Calculated properties

According to r2SCAN meta-GGA, the tetragonal cesium silver yttrium bromide Cs2AgYBr6(001) surface (I4/m) has a surface energy per unit area of 0.20 J/m². At the r2SCAN meta-GGA level, wurtzite-stannite Cu2CdSiSe4 shows a κ_ph,a (300 K, r2SCAN BTE) of 3.14 W/m·K, a r2SCAN lattice thermal conductivity κ_L in the b direction at 300 K from the phonon Boltzmann equation of 2.25 W/m·K, a lattice thermal conductivity κ_L in the c direction at 300 K from the phonon BTE with the r2SCAN functional of 3.26 W/m·K, a r2SCAN BTE mean free path Λ_50 at 50% thermal conductivity accumulation at 300 K of 135.6 nm, a direction-averaged phonon thermal conductivity of the isotopically pure crystal at 300 K from the Boltzmann transport equation with r2SCAN of 2.91 W/m·K and a fractional four-phonon contribution to the inverse lifetime of heat-carrying phonons at 300 K from Boltzmann transport theory at the r2SCAN level of 14.0 %. At the DFT (PBEsol) level, corundum-type rhodium(III) oxide shows a static k value of 20.9. According to r2SCAN meta-GGA, β-calcium nitride has a net magnetization of 0.00 Bohr magnetons per atom. At the r2SCAN+rVV10 level, cubic strontium gold antimonide Sr2AuSb (Fm-3m) shows a calculated smallest valence-to-conduction band separation at the same k-point of 1.03 eV. At the evGW0 level, zinc-blende CdSe (F-43m) shows a calculated energy band gap of 1.79 eV. Experimentally, it has a band gap of 1.7 eV (zincblende, 300 K). At the Boltzmann equation in r2SCAN+rVV10, with Mg's mass set to 112.4 level, MgGeP2 (I-42d) (temperature: 300, mass of: Mg, mass: 112.4) shows a Tr(κ_ph)/3 at T = 300 K from the phonon Boltzmann equation at the r2SCAN level, with one atomic species assigned a different mass of 17.10 W/m·K, a maximum directional κ_L at 300 K from the r2SCAN phonon Boltzmann transport equation with one element's mass modified of 17.24 W/m·K, a lowest directional κ_L at 300 K (r2SCAN, phonon BTE, mass of one element altered) of 17.04 W/m·K, a κ_lat anisotropy ratio (max/min) at 300 K from the r2SCAN phonon BTE with mass substitution on a single element of 1.01, an isotopically pure average lattice thermal conductivity at 300 K (r2SCAN, BTE, one element's mass changed) of 18.87 W/m·K and a mean relative phonon linewidth at 300 K (BTE, r2SCAN, one element's mass changed) of 0.67 %. At the r2SCAN+U level, monoclinic calcium nickel tungsten oxide Ca2NiWO6 (P21/c) shows a G-modulus of 79 GPa and an elastic modulus (E) of 204 GPa. At the revTPSS level, CaSiTeO6 (P312) shows a net magnetization of 0.00 Bohr magnetons per atom. According to r2SCAN meta-GGA, rhombohedral TlNiAsO4 (R-3) has a G-modulus of 16 GPa and an elastic modulus (E) of 43 GPa. At the Meep, on r2SCAN level, rhombohedral V2NH (R-3m) shows a wire-grid polarization extinction ratio (PER) at 365 nm of 35.2 dB and a transmittance of the wire-grid polarizer at 365 nm of 70 %. At the r2SCAN meta-GGA level, orthorhombic strontium calcium oxide Sr2CaO3 (Fddd) shows an enthalpy of formation of -3.04 eV per atom. According to linear response in r2SCAN, orthorhombic calcium scandium oxide Ca2ScO3 (Immm) has an electron-phonon mass enhancement parameter λ of 0.35. At the r2SCAN+rVV10 level, Mo2TcSe4 (P-1) (remark: without scattering by electrons; metallic, and in good metals electrons carry most of the heat; the lattice part leaves out scattering by electrons, so may be too high) shows a κ_ph,a (300 K, r2SCAN BTE) of 7.49 W/m·K, a r2SCAN lattice thermal conductivity κ_L in the b direction at 300 K from the phonon Boltzmann equation of 6.85 W/m·K, a lattice thermal conductivity κ_L in the c direction at 300 K from the phonon BTE with the r2SCAN functional of 6.74 W/m·K, a direction-averaged phonon thermal conductivity of the isotopically pure crystal at 300 K from the Boltzmann transport equation with r2SCAN of 7.11 W/m·K and a highest principal lattice thermal conductivity (LTC) at 300 K from an r2SCAN phonon BTE calculation of 7.74 W/m·K. According to r2SCAN meta-GGA, hexagonal titanium zinc carbide Ti2ZnC (P63/mmc) has a mass density of 5.25 g/cc, an energy above the convex hull of competing phases of 62 meV per atom, an atomisation energy per atom of 5.23 eV per atom and a DOS at E_F of 0.51 per eV per atom. At the r2SCAN meta-GGA level, the (211) surface of Hf2Ge (I4/mcm) shows a surface energy per unit area of 2.07 J/m². According to r2SCAN meta-GGA, hexagonal Ca-Zn-Sn compound CaZnSn (P63mc) has a V/N of 23.6 Å^3/atom. Experiment gives it a volume of 23.86 Å³/atom (diffraction). According to r2SCAN+rVV10, tetragonal RaAg2GeS4 (I-42m) has a mass density of 5.55 g/cc, an energy above the convex hull of competing phases of -26 meV per atom and an atomisation energy per atom of 3.94 eV per atom. According to r2SCAN, harmonic, TaSn2 (Fddd) has a lowest zone-center optical phonon frequency from r2SCAN (imaginary modes shown as negative) of 51 cm^-1, a r2SCAN frequency of the highest-lying Γ phonon before the LO-TO correction of 208 cm^-1, a softest cell-doubling zone-boundary phonon in r2SCAN (imaginary frequencies given as negative) of 34 cm^-1, a frequency of the most unstable phonon mode from r2SCAN (negative, or 0 if all modes are stable) of 0 cm^-1, a r²SCAN maximum phonon frequency ω_max of 208 cm^-1 and a r²SCAN mean phonon frequency of 118 cm^-1. At the r2SCAN+rVV10 level, the rhombohedral scandium molybdenum oxide Sc6MoO12(21-31) surface (R-3) shows a surface energy per unit area of 1.23 J/m². According to r2SCAN meta-GGA, orthorhombic sodium lutetium fluoride NaLu2F7 (Cmm2) has a calculated E_P at the smallest direct gap of 0.29 eV and a calculated optical absorption edge minus bandgap of 0.37 eV. At the r2SCAN with the gap of VASP's G₀W₀@r2SCAN, with independent particles level, monoclinic MnBO3 (C2/c) (gap: G0W0, wavelength: 193, period: 100, width: 30, height: 150) shows a n_film(193 nm) of 2.12 and a thin-film extinction coefficient (k) at λ = 193 nm of 1.00. According to r2SCAN meta-GGA, rhombohedral V-Zn compound V7Zn (R-3m) (remark: the magnetic order is undecided) has a net magnetization of 0.06 Bohr magnetons per atom. At the optB86b-vdW level, BeHfTe (Cmcm) shows a net magnetization of 0.00 Bohr magnetons per atom.